Simulation summary

compound  symmetry  case  functional  remark  result  observed
HfTaNiSi3  Amm2, no. 38  -  DFT-PBEsol  -  near-Fermi-level density of states (DOS, window half-width ≈ 0.2 eV) 0.490 states/eV per atom; Voigt–Reuss–Hill shear modulus 77.74 GPa; modulus of elasticity (Hill average) 200.6 GPa; Poisson's ratio (Voigt–Reuss–Hill average) 0.290; longitudinal acoustic velocity (polycrystalline average) 5.316 km s⁻¹; v_t (polycrystal) 2.892 km s⁻¹  -
Sc2C  Pnnm, no. 58  -  DFT-PBEsol  -  ΔH_f -0.42 eV atom⁻¹  -
Ge5S4Te  R-3m, no. 166  -  DFT-r2SCAN  -  softest optical mode frequency at q = 0 (negative if unstable) -153.9 cm^-1  -
PdIn2  I4/mcm  -  vdW-DF3-opt2  -  ΔH_f -0.38 eV atom⁻¹  -
Al4NP2Sb  P-4m2  -1.6% biaxial strain in the (110) plane  DFT-PBEsol  -  strain-induced change in total energy 4.481 meV atom⁻¹; average in-plane stress (tensile positive) -2.430 GPa  -
Pr2Zr2O5S2  I4/mmm, no. 139  -  MS0  -  maximum site-projected spin moment 1.890 Bohr magnetons  -
TiMo2Si2C5  R3m, no. 160  +2% biaxial strain in the (0001) plane, other dimensions held  DFT-HSE06  -  calculated E_g 0.00 eV  -
Al6PAs5  P-4m2, no. 115  -  DFT-HSE06  -  calculated E_g 2.05 eV  -
Mg2GeO4  Imma, no. 74  -1% uniaxial strain along [001]  GAM  -  volume 10.6 Å³/atom  unstrained Mg2GeO4 (Fd-3m): volume = 10.01 Å³/atom (diffraction)
MgHfIrRh  F-43m, no. 216  -  BEEF-vdW  -  elastic constant C44 86.85 GPa; ħω_p (directional average) 2.529 eV; ρ_0λ averaged over transport directions 36.85 10⁻¹⁶ Ω m²; Poisson's ratio (Voigt–Reuss–Hill average) 0.315; longitudinal acoustic velocity (polycrystalline average) 4.536 km s⁻¹; v_t (polycrystal) 2.356 km s⁻¹  -
Cs2ThAu2Te4  C2/m, no. 12  -  DFT-PBEsol  doubtful  electron effective mass 0.45 m₀  -
BaCaZn2Al2  P-3m1, no. 164  -  DFT-r2SCAN  -  ΔH_f -0.30 eV atom⁻¹  -
Ta2NbRu6Pt3  C2/m, no. 12  at 8 GPa  DFT-r2SCAN  -  near-Fermi-level density of states (DOS, window half-width ≈ 0.4 eV) 0.655 states/eV per atom  -
In3As2S  P-3m1, no. 164  -  SevenNet-l3i5 (machine-learned potential)  without LO-TO splitting  ω_max(Γ) 156 cm^-1  -
Pb2Sn2S3Te  Amm2  -  rVV10  doubtful: the gap is so narrow that the bands may be inverted  electron effective mass 0.32 m₀  -
Ru2AgCu5  P4/mmm, no. 123  -  DFT-PBEsol  -  volume 12.7 Å³/atom  -